Computed values

We ran r²SCAN+rVV10 on Sc2Co3Si [P63/mmc] and found that its shear modulus is 67 GPa and its Young's modulus is 173 GPa.
We ran r²SCANh on monoclinic Ag4Ga3Sb(SO4)8 [C2/m, monoclinic] and found that its volume is 12.9 Å³/atom.
We ran r²SCAN on a (105)-oriented tetragonal CuZnGaS3 surface [I-42d, tetragonal] and found that its surface energy is 0.60 J/m2.
When tetragonal Zr5MnSb2 [I4/mcm, tetragonal] is calculated with r²SCAN, the volume is 21.5 Å³/atom.
We ran r²SCAN+DMFT at 600 K with a fixed double counting on tetragonal NiRh14 [P42/mnm, tetragonal] (double counting: fixed, kelvin: 600) and found that its magnetic ions' share of the states at the poorer edge of the gap by DMFT, taken as 0 if there is no gap or a wide band sets it is 0.00 %.
When cubic YMgFe4 [F-43m, cubic] is calculated with r²SCAN, the calculated band gap is 0.00 eV.
When orthorhombic Y3NiSi3 [Imm2, orthorhombic] is calculated with r²SCAN, the calculated band gap is 0.00 eV.
We ran r²SCAN+rVV10 on the (010) surface of C4P2F12 [P-1] and found that its surface energy is 0.09 J/m2.
When a (0001)-oriented rhombohedral Mg3Ag4In surface [R-3m, rhombohedral] is calculated with r²SCAN, the surface energy is 1.00 J/m2.
When PbZrO4 [I41/a] is calculated with r²SCAN, the volume is 12.2 Å³/atom.
We ran r²SCAN+rVV10 on a neutral vacancy on the Sb sublattice in rhombohedral BiSbTe3 [R3m, rhombohedral] and found that its change of the net moment by a vacancy is 0.00 μB.
We ran r²SCAN on rhombohedral TiNb3C4 [R-3m, rhombohedral] and found that its calculated band gap is 0.00 eV.
We ran r²SCAN+rVV10 on a (010)-oriented triclinic GaS2 surface [P-1, triclinic] and found that its ionization energy is 5.34 eV.
We ran DFT-LDA on a (011)-oriented monoclinic NaHgGe surface [P21/c, monoclinic] and found that its surface energy is 0.52 J/m2.
When Ag8Cd3Zn12Ga8SnS32 [P1] is calculated with HSEsol, the calculated band gap with spin-orbit coupling is 1.89 eV, the density is 4.58 g/cm³ and the energy above competing phases is 25 meV/atom.
When monoclinic CuTaO3 [C2/m, monoclinic] is calculated with HSE, the least vertical distance from the electrons' band to the next, near its edge, in HSE06, up to 5 eV is 0.43 eV.
When monoclinic Bi7FeAl8(BO3)16 [C2, monoclinic] is calculated with r²SCAN (remark: the magnetic order is undecided), the largest atomic moment is 3.69 μB, the magnetisation is 0.05 T and the lead of parallel spins over the best other order is 0.0 meV per magnetic atom.
When cubic Ca3Co2Ge3O12 [Ia-3d, cubic] is calculated with r²SCAN+U, the bulk modulus is 140 GPa.
We ran r²SCAN+rVV10 on monoclinic CsCuHfTe3 [P21/m, monoclinic] (remark: another defect is cheaper) and found that its energy of the cheapest swap of two unlike atoms is 1.74 eV.
We ran r²SCAN on monoclinic ScP5 [P21/m, monoclinic] and found that its density-of-states mass of the electrons is 0.67 mₑ, its density-of-states mass of the holes is 1.02 mₑ, its mean hole mass in r2SCAN is 0.71 mₑ, its electrons' least distance to the next band, among the states near their edge is 0.51 eV, its electron mass in the lightest direction is 0.34 mₑ and its electron mass in the heaviest direction is 0.53 mₑ.
When the (310) surface of Ni2TiO4 [Fd-3m] is calculated with r²SCAN+U, the surface energy is 1.85 J/m2.
We ran r²SCAN on monoclinic Zn5Al2S8 [C2, monoclinic] and found that its shear modulus is 33 GPa and its Young's modulus is 86 GPa.
When monoclinic Cu2HgGeTeSe3 [Cm, monoclinic] is calculated with derived from HSE06, and from the study of doping limits (r²SCAN+rVV10, against HSE06's band edges), the span between the two doping limits is 0.56 eV.
We ran r²SCAN+D4 on Pr3P2 [R-3m] (remark: 4f moments left out) and found that its net moment is 0.00 μB/atom.
When tetragonal InSn2As [I-42d, tetragonal] is calculated with r²SCAN+rVV10, the bulk modulus is 47 GPa.
Experiment gives Bi2Te2S (R-3m) a band gap of 0.22 eV (polycrystal, from the Seebeck coefficient against temperature). When tetradymite (Bi2Te2S) is calculated with HSE, the calculated band gap is 0.67 eV.
When orthorhombic BaRu2Ge2 [Fddd, orthorhombic] is calculated with r²SCAN, the shear modulus is 39 GPa and the Young's modulus is 104 GPa.
We ran HSE on monoclinic GaZr7Mo8O32 [C2, monoclinic] and found that its net moment is 0.31 μB/atom.
We ran r²SCAN on triclinic La27Pt17Cu [P1, triclinic] and found that its net moment is 0.00 μB/atom.
When LaSeS [P21/c] is calculated with r²SCAN, the density is 5.62 g/cm³, the energy above competing phases is -15 meV/atom and the cohesive energy is 5.23 eV/atom.
When tetragonal Ag2MnSnTe4 [I-42m, tetragonal] is calculated with r²SCAN, the net moment is 0.00 μB/atom.
We ran HSE on BaAs2P [C2/m] (carriers: holes) and found that its hole mass in HSE06, in the lightest direction is 0.15 mₑ, its hole mass in HSE06, in the heaviest direction is 5.23 mₑ, its assured density-of-states mass of the holes in HSE06 is 0.54 mₑ, its complexity factor of the holes in HSE06 is 2.6, its assured complexity factor of the holes in HSE06 is 2.6 and its least vertical distance from the holes' band to the next, near its edge, in HSE06 is 1.46 eV.